DFT results

Experimentally, YbSi (Cmcm) has a formation enthalpy of -102.2 kJ/mol (298 K, Knudsen effusion mass spectrometry and weight loss). Within r2SCAN, CrB-type YbSi (Cmcm) is found to have a ΔEf of -0.7 eV/atom.